Computed values

With GGA-PBEsol, we obtain for hexagonal FeZr₆Te₂ (P-62m) (-1.5% uniaxial strain along [1-100]) a mean atomic volume of 20.4 Å^3/atom.
With GGA-PBEsol, we obtain for tetragonal SnZr₂Pb₃O₉ (P4mm) a mean atomic volume of 14.2 Å^3/atom.
With SevenNet-0 (machine-learned potential), we obtain for tetragonal Sn₄Ag₄LaGd (P4mm) (+1% biaxial strain in the (110) plane) a mean atomic volume of 24.9 Å^3/atom.
Calculations on Pd3Cu (Cmmm) with EAM (force field) yield a mean atomic volume of 14.1 Å^3/atom.
Calculations on cubic tungsten telluride (WTe₂) (Pa-3) with GGA-PBEsol yield a mean atomic volume of 23.9 Å^3/atom.
With PBE+D3(BJ), we obtain for rhombohedral SnPbAs₂ (R3m) a mean atomic volume of 33.7 Å^3/atom.
Calculations on orthorhombic Ti₂VZrSi₄ (Pmm2) with SevenNet-l3i5 (machine-learned potential) (remark: doubtful: it relaxed to a cell whose proportions differ from the given one's by over 8%) yield a mean atomic volume of 15.5 Å^3/atom.
With GGA-PBE, we obtain for Ta2NbMo2C5 (I4/mmm) (-2% biaxial strain in the (001) plane) a mean atomic volume of 10.6 Å^3/atom.
Calculations on monoclinic TiSi₃O₈ (C2/m) with revTPSS yield a mean atomic volume of 8.6 Å^3/atom.
Calculations on orthorhombic ordered Hf₀.₇₅Ti₀.₂₅O₂ (Pmm2) with LDA yield a mean atomic volume of 11.5 Å^3/atom.
Calculations on B2 CoFe (Pm-3m) (at 10 GPa) with r²SCAN yield a mean atomic volume of 10.9 Å^3/atom. Experimentally, CoFe (Pm-3m) at ambient pressure has a volume of 11.66 Å³/atom (diffraction).
With LAK, we obtain for trigonal platinum dibismuthide (P31m) a mean atomic volume of 29.7 Å^3/atom. Experiment gives PtBi2 (Pa-3) a volume of 25.08 Å³/atom (diffraction).
Calculations on trigonal ordered Mg₀.₁Cd₀.₁Zn₀.₈Se (P3m1) (+3% biaxial strain in the (10-10) plane) with GGA-PBEsol yield a mean atomic volume of 24.1 Å^3/atom.
Calculations on orthorhombic Pd₅Pt₃ (Cmm2) (-1% biaxial strain in the (001) plane) with MACE-MPA-0 (machine-learned potential) yield a mean atomic volume of 15.3 Å^3/atom.
With GGA-PBEsol, we obtain for rhombohedral PtCo₂Ru₂Si₁₀ (R3m) a mean atomic volume of 14.0 Å^3/atom.
With PET-OMat-S (machine-learned potential), we obtain for chalcopyrite silver indium diselenide (-1% biaxial strain in the (001) plane) a mean atomic volume of 28.8 Å^3/atom. As measured, unstrained AgInSe2 (I-42d) has a volume of 27.27 Å³/atom (diffraction).